{"formula": "TaMoCo2", "sg": "Cmmm", "xc": "GGA-PBEsol", "lattice constant a [Å]": 5.348, "lattice constant b [Å]": 7.248, "lattice constant c [Å]": 2.693}
{"formula": "MoCr2Si6", "sg": "C222", "case": "(001) slab, 6.4 Å thick", "xc": "PET-OMAD-S (machine-learned potential)", "surface energy [J/m²]": 2.05}
{"formula": "In2O2ClBr", "sg": "Pmm2", "xc": "PET-MAD-S 1.6+D3(BJ) (machine-learned potential)", "volume [Å³ per atom]": 20.2}
{"formula": "TiRuO4", "case": "(010)-oriented film, ~13 Å thick ({110} of the parent tetragonal lattice)", "xc": "GGA-PBEsol", "density of states within about 0.2 eV of the Fermi level [states/eV per atom]": 0.554, "spin polarisation near the Fermi level [%]": -12.46, "largest spin moment on one atom [μB]": 0.378}
{"formula": "D022 VAl3", "case": "tantalum atom occupying a vanadium lattice site, 11.1% Ta substitution", "xc": "r²SCAN", "density of states within about 0.4 eV of the Fermi level [states/eV per atom]": 0.197}
{"formula": "ordered GeSe0.75S0.25", "case": "two-dimensional crystal", "xc": "GGA-PBE", "ionization energy [eV]": 4.58}
{"formula": "AlGaB2As4", "sg": "P-42m", "xc": "GGA-PBEsol", "electron effective mass [electron masses]": 0.37}
{"formula": "Li3AlGa2O6", "sg": "C2/m", "xc": "MACE-MPA-0 (machine-learned potential)", "shear modulus (Hill average) [GPa]": 124.5, "Young's modulus (Hill average) [GPa]": 302.4, "highest zone-centre vibration of the computed cell [cm⁻¹]": 721.7, "energy of mixing from LiGaO2 and LiAlO2 in the P4/mmm structure [meV/atom]": 4.036}
{"formula": "ordered GaAs0.6Sb0.4", "sg": "Cm", "case": "(010) slab, 6.3 Å thick", "xc": "SCAN", "electron affinity [eV]": 4.64}
{"formula": "Na4CaCS", "sg": "P-6m2", "case": "chlorine atom occupying a sulfur lattice site, 1 of 4 replaced", "xc": "GGA-PBEsol", "substitution energy [eV]": -0.51}
{"formula": "AgAuSn", "sg": "I4mm", "xc": "GGA-PBEsol", "volume [Å³ per atom]": 19.3}
{"formula": "Ti2AlN", "sg": "P63/mmc", "xc": "GGA-PBE", "lattice constant a [Å]": 2.995, "lattice constant c [Å]": 13.64, "density [g/cm³]": 4.287, "mean distance to the nearest neighbour [Å]": 2.271, "shortest distance between two atoms [Å]": 2.083, "experimental value": "a = 2.989, c = 13.614 Å (powder), density = 4.31 g/cm³ (H phase, 298 K, from X-ray lattice parameters)"}
{"formula": "Co2NiCu2", "sg": "P3m1", "xc": "PET-OMat-S (machine-learned potential)", "formation energy [eV per atom]": 0.03}
{"formula": "Si5C3", "sg": "Cm", "case": "(010) slab, 8.0 Å thick", "xc": "PBE+D3(BJ)", "remark": "doubtful: it includes the strain energy of another functional's geometry", "surface energy [J/m²]": 1.32}
{"formula": "NbS2", "sg": "P42/mnm", "case": "(001) slab, 4.9 Å thick", "xc": "GGA-PBEsol", "surface energy [J/m²]": 1.08}
{"formula": "NbMoW", "sg": "P-3m1", "xc": "PET-MAD-S 1.6 (machine-learned potential)", "volume [Å³ per atom]": 16.5}